First-principles data

compound, symmetry, case, theory, result, lab value
CuNiSb2, #164, "(10-10) surface plane, film 7.0 angstroms in thickness", DFT-LDA, surface energy 0.92 J m-2, -
CFe3Ti, #221, "Nb(Ti), 1-in-8 replacement", r²SCAN, cell length a 3.719 Å; average distance from the dopant site to its 12 nearest neighbors 2.629 Å; lattice volume change on a per-atom basis 0.394 %, -
NbPd14Ti, #65, -, MACE-MPA-0 (machine-learned potential), vt (polycrystal) 2.490 km s⁻¹; θD^el 333.8 K, -
Pb2SeTe, Pmn21, "(100) surface, 6.8 Å film", GGA-PBEsol, theoretical Eg (direct) 0.760 eV, "bulk PbSe0.5Te0.5 (alloy, Fm-3m): band gap = 0.3 eV (300 K, optical gap)"